Calculations on CaCu<sub>2</sub>Sn<sub>2</sub> (space group C2/m, #12) with HSE06 yield a volume of 21.5 Å³ per atom.
Calculations on LuScAs<sub>2</sub>O<sub>8</sub> (space group I-4, #82) with HSE06 yield a formation energy of -2.39 eV per atom.
With r²SCAN+D3(BJ), we obtain for Cu<sub>2</sub>Bi<sub>2</sub>O<sub>2</sub>SSe (space group P4mm, #99) (+1.2% uniaxial strain along [001]) a theoretical band gap of 0.78 eV. Experiment gives unstrained BiCuOS0.5Se0.5 (alloy, P4/nmm) a band gap of 0.89 eV (infrared diffuse reflectance).
With r²SCAN+rVV10, we obtain for In<sub>2</sub>AlGaSe<sub>4</sub> (space group C2, #5) (remark: doubtful: the cell and its end members may not have kept one structure) an energy of mixing from InGaSe2 and InAlSe2 in the C2/c structure of 1.757 meV/atom.